## diarsenic trioxide (#14)
PET-OMAD-S+D3(BJ) (machine-learned potential) results
remark: doubtful
mean atomic volume: 14.9 Å3/atom
measured: As2O3 (Fd-3m): volume = 16.97 Å³/atom (295 K, diffraction)

## tetragonal strontium hafnate (#140), Ba replacing Sr, substituted fraction x = 1/8
DFT-PBEsol results
remark: doubtful: it includes the strain energy of another functional's geometry
substitutional energy: 0.21 eV

## beta-gallia (100) surface, 17.9 Å thick layer
PW91 results
E_vac − E_CBM: 4.87 eV
measured: electron affinity = 4 eV (single crystal, (100) face, photoemission spectroscopy)

## CsRb3H4 (#221), neutral interstitial H, relative to the pure elements, supercell of 32 atoms
SevenNet-0 (machine-learned potential) results
defect formation energy: 0.57 eV

## copper indium telluride (#115), sheet, 3-layer
PBE+D3(BJ) results
average nearest-neighbour interatomic distance: 2.794 Å
vertical height h between the lowest and highest atoms: 15.56 Å
average spacing between neighboring layers: 5.954 Å

## Nb2Se3 (#2), neutral Se vacancy defect (3-fold site), Se-rich environment, 30 atoms per supercell
PET-OMAD-S (machine-learned potential) results
defect formation energy: 2.85 eV

## cubic aluminium phosphide (110) surface, 7.8 Å thick layer
r²SCAN+rVV10 results
E_surf: 1.16 J m⁻²

## AlB2N3 (11-20) surface (#156), 4.1 Å thick layer
DFT-PBEsol results
average nearest-neighbour interatomic distance: 1.540 Å
film thickness (nucleus to nucleus): 3.126 Å
smallest interatomic separation: 1.444 Å

## Li2AgSn (F-43m)
PW91 results
N(E) within ~0.4 eV of EF: 0.255 states/eV per atom

## PbSrNb2O6 (I-42m)
DFT-PBE results
mean atomic volume: 13.5 Å3/atom

## Ir2Zn11 (#217), neutral Zn vacancy defect (12-fold site), Ir-rich environment, 26 atoms per supercell
DFT-PBEsol results
remark: doubtful
defect formation energy: 0.81 eV

## NbV (010) surface (#65), 9.3 Å thick layer
DFT-PBE results
N(E) within ~0.2 eV of EF: 1.512 states/eV per atom

## HfTiO4 (Pmn21), (100) surface, 5.9 Å film
HSEsol results
computed lowest direct band-gap energy E_dir: 5.740 eV

## MgCdS2 (11-20) surface (#156), 8.2 Å thick layer
DFT-PBEsol results
E_vac − E_VBM: 6.37 eV

## CdPb2Br6, sheet
vdW-DF-cx results
remark: doubtful: the cell and its end members may not have kept one structure
alloy formation energy referenced to the corresponding PbBr2 and CdBr2 sheets: 6.125 meV per atom

## SrCa (#123), neutral Sr vacancy defect, 32-atom simulation cell
DFT (r2SCAN) results
average outward displacement of the defect's nearest neighbors: -0.049 Å
greatest distance moved by any host atom: 0.197 Å